DFT results

Crystal, Symmetry, System, observed, Theory, V/N [A^3/atom]
Pd3O4, Cmmm, -, -, r²SCAN+rVV10, 12.3
CVMo, P2/m, -, -, HSE06, 11.4
V2In2N, "R-3m, rhombohedral", -, -, PBEsol, 15.1
NOF, P212121, at 3 GPa, -, rVV10, 11.4
Zr3S4Te2, P-3m1, at 3 GPa, -, r²SCAN+rVV10, 23.6
CdHg4S2Se3, "Imm2, orthorhombic", -, -, PET-MAD-S 1.6 (machine-learned potential), 28.1
InNiBi, F-43m, -, -, PBEsol, 21.3
CuGa2AsS2, "I-4m2, tetragonal", -, -, PET-OMAD-S (machine-learned potential), 19.7
Sr2RhAg, P4/mmm, -, -, LDA, 24.0
VNb4N5, P-6m2, -, -, PBEsol, 10.2
Heusler TiCo2Sn, -, -, volume = 13.91 Å³/atom (diffraction), BLYP, 14.7
PbZn3TeSe2S, "Pm, monoclinic", -, -, PBEsol, 25.3